monoclinic Ag$_{3}$F$_{8}$ (silver fluoride) (P2$_{1}$/c) was studied in r2SCAN, where its mean atomic volume equals 13.6 Å3/atom. In experiments on it, the volume is 13.71 Å³/atom (diffraction).
tetragonal V$_{5}$GeB$_{2}$ (I4/mcm) was studied in r2SCAN, where its mean atomic volume equals 11.3 Å3/atom.
Within r2SCAN, monoclinic LuBiTa$_{2}$O$_{8}$ (lutetium bismuth tantalum oxide) (P2) is found to have a mean atomic volume of 12.7 Å3/atom.
tetragonal Mn$_{2}$OTe (P4/mmm) was studied in r2SCAN, where its mean atomic volume equals 17.8 Å3/atom.
Within r2SCAN, orthorhombic Cu$_{3}$Pd$_{4}$O$_{8}$ (copper palladium oxide) (Immm) is found to have a mean atomic volume of 13.2 Å3/atom.
tetragonal lead tin fluoride was studied in optB86b-vdW, where its mean atomic volume equals 16.2 Å3/atom.
monoclinic intermetallic ScZr$_{8}$In (P2$_{1}$/m) was studied in r2SCAN, where its mean atomic volume equals 23.2 Å3/atom.
Within r2SCAN, tetragonal La$_{2}$RuRhGe$_{2}$ (lanthanum ruthenium rhodium germanide) (P$\bar{4}$m2) is found to have a mean atomic volume of 22.1 Å3/atom.
ThB2C (R-3m) was studied in r2SCAN, where its mean atomic volume equals 12.4 Å3/atom.
Within r2SCAN+rVV10, cubic PbS (lead sulfide) (P2$_{1}$3) is found to have a mean atomic volume of 29.9 Å3/atom. In experiments on PbS (Fm-3m), the volume is 25.91 Å³/atom (150 K, diffraction).
γ-titanium aluminide was studied in r2SCAN, where its mean atomic volume equals 16.1 Å3/atom.
tetragonal BaAgTeCl (P4/nmm) was studied in r2SCAN+rVV10, where its mean atomic volume equals 28.6 Å3/atom.
Within PBE+U, orthorhombic ZnVO$_{3}$ (zinc vanadium oxide) (Cmcm) is found to have a mean atomic volume of 14.4 Å3/atom.
monoclinic KAgO$_{2}$ (potassium silver oxide) (C2/m) was studied in r2SCAN+rVV10, where its mean atomic volume equals 15.7 Å3/atom.
Within r2SCAN, cubic Rb$_{2}$MgCdH$_{6}$ (rubidium magnesium cadmium hydride) (Fm$\bar{3}$m) is found to have a mean atomic volume of 14.2 Å3/atom.
Within r2SCAN+rVV10, trigonal Pb$_{2}$Bi$_{2}$Te$_{5}$ (lead bismuth telluride) (P3m1) is found to have a mean atomic volume of 34.8 Å3/atom.
Within PBE, Hf2NiCu (P21/m) (no spin) is found to have a mean atomic volume of 16.8 Å3/atom.
rhombohedral AgCu$_{3}$S$_{5}$ (silver copper sulfide) (R3m) was studied in r2SCAN, where its mean atomic volume equals 18.1 Å3/atom.
orthorhombic KNaFeO$_{3}$ (potassium sodium iron oxide) (Cmcm) was studied in r2SCAN+U, where its mean atomic volume equals 13.9 Å3/atom.
rhombohedral Na$_{2}$Mn$_{3}$Cl$_{8}$ (sodium manganese chloride) (R$\bar{3}$m) was studied in HSE06, where its mean atomic volume equals 24.5 Å3/atom. In the lab, Na2Mn3Cl8 (R-3m) shows a volume of 24.19 Å³/atom (diffraction).
Within PBE, orthorhombic K$_{2}$HfSe$_{3}$ (potassium hafnium selenide) (Cmcm) is found to have a mean atomic volume of 33.2 Å3/atom.
triclinic SeOBr$_{2}$ (selenium oxybromide) (P$\bar{1}$) was studied in r2SCAN+D4, where its mean atomic volume equals 28.4 Å3/atom.
Within r2SCAN, tetragonal CsAgF$_{4}$ (cesium tetrafluoroargentate(III)) (I4/mcm) is found to have a mean atomic volume of 20.7 Å3/atom.
orthorhombic SrBr$_{2}$ (strontium bromide) (Pnma) was studied in r2SCAN, where its mean atomic volume equals 35.2 Å3/atom. Experimentally, SrBr2 (Pnma) has a volume of 37.65 Å³/atom (diffraction).
tetragonal Rb$_{7}$V$_{2}$F$_{11}$ (rubidium vanadium fluoride) (I4/mmm) was studied in r2SCAN+U, where its mean atomic volume equals 19.0 Å3/atom.
tetragonal BaAcTeF$_{3}$ (P4/nmm) was studied in r2SCAN+rVV10, where its mean atomic volume equals 22.6 Å3/atom.
tetragonal intermetallic LaDyMg$_{2}$ (P4/mmm) was studied in r2SCAN, where its mean atomic volume equals 29.2 Å3/atom.
Within r2SCAN, monoclinic Sr$_{3}$Ge$_{4}$O$_{5}$Se$_{6}$ (Cm) is found to have a mean atomic volume of 24.6 Å3/atom.
V2O3F (Imma) was studied in HSE06+D3, where its mean atomic volume equals 10.4 Å3/atom.
Within r2SCAN, orthorhombic ScZrSiP (Cmcm) is found to have a mean atomic volume of 18.4 Å3/atom.
rhombohedral CdIn$_{4}$Sb$_{4}$Se (R3m) was studied in r2SCAN+rVV10, where its mean atomic volume equals 33.5 Å3/atom.
cubic Sr(OH)Br (strontium hydroxide bromide) (P2$_{1}$3) was studied in r2SCAN+rVV10, where its mean atomic volume equals 19.2 Å3/atom.